Simulation summary

crystal, space group, system, measured, method, result
AlBN2, P-6m2, -, -, MACE-MPA-0+D3(BJ) (machine-learned potential), volume 11.3 Å^3/atom
TiHfPb2O6, P4mm, -, -, SevenNet-0 (machine-learned potential), shear modulus (VRH average) 42.98 GPa; Young's modulus (Voigt–Reuss–Hill average) 112.7 GPa; structural energy difference relative to the P4/mmm form -39.76 meV per atom; Poisson's ratio (Voigt–Reuss–Hill average) 0.311; vL (polycrystal) 4.220 km/s; isotropic aggregate VS 2.209 km/s
PbGeCS, P3m1, -1.5% biaxial strain parallel to (0001), -, PBEsol+D3(BJ), calculated band gap 0.00 eV
PtTi2Ba4O10, Cmce, +1% strain applied along the [010] axis, "PtTi2Ba4O10 (Cmce): a = 5.77, b = 13.33, c = 13.09 Å (on the paper's own axes)", DFT (PBEsol), a-axis lattice constant 5.728 Å; length of lattice vector b 13.40 Å; length of lattice vector c 12.99 Å; mass density 6.661 g/cm³; average nearest-neighbor distance 2.113 Å; shortest O–X distance (X in the first shell) 1.785 Å